DFT results

cubic boron nitride, (110) surface plane, film thickness 6.4 Å | PBE0@PBE | electron affinity 3.45 eV; vs experiment: BN (cubic, F-43m): electron affinity = -0.3 eV
Sr2HfZrO6 [I4/m, #87], (100) surface plane, film thickness 5.8 Å | r2SCAN | electron affinity 1.35 eV
HfS2, sheet | PBE | electron affinity 5.02 eV
α-germanium selenide, sheet, 3 layers thick | r²SCAN+rVV10 | electron affinity 3.69 eV; vs experiment: GeSe (Pnma): electron affinity = 4.27 eV (ionisation energy less the band gap)
wurtzite ZnO [P63mc], (10-10) surface, 5.6 Å film | HSE06@PBE | electron affinity 4.37 eV; vs experiment: electron affinity = 4.6 eV ((10-10) face)
InGa2AlP4 [Cm, #8], (010) surface plane, film thickness 9.8 Å | r2SCAN | electron affinity 3.77 eV
HfSeS [Cm, #8], sheet, 2 layers thick | LDA | electron affinity 5.35 eV
tin disulfide, sheet | LDA | electron affinity 5.43 eV
2H-gallium arsenide, (10-10) surface plane, film thickness 13.8 Å | rSCAN | electron affinity 3.97 eV; vs experiment: GaAs (cubic, F-43m): electron affinity = 4.07 eV
InGaAl2P4 [Cm], (010) surface, 9.8 Å film | PBEsol | electron affinity 4.54 eV
Cu4TiS4 [I-42m], (001) surface, 10.7 Å film | PBE | electron affinity 4.66 eV
ScFeCl6 [R3, #146], sheet, 2 layers thick | rev-vdW-DF2 | electron affinity 6.90 eV
zinc-blende aluminum nitride, (110) surface plane, film thickness 4.6 Å | HSE06@PBE | electron affinity 3.14 eV; vs experiment: AlN (P63mc): electron affinity = 1.9 eV
CsGaS2-mC16, (001) surface plane, film thickness 16.6 Å | HSE06@PBE | electron affinity 2.31 eV
3R-molybdenum ditelluride, sheet, 3 layers thick | r2SCAN (remark: doubtful) | electron affinity 3.86 eV; vs experiment: MoTe2 (P63/mmc): electron affinity = 4.14 eV (film, 5.6 nm, UPS valence edge combined with the Tauc gap)
MgZn3O4 [Cm, #8], (010) surface plane, film thickness 6.5 Å | r2SCAN | electron affinity 3.80 eV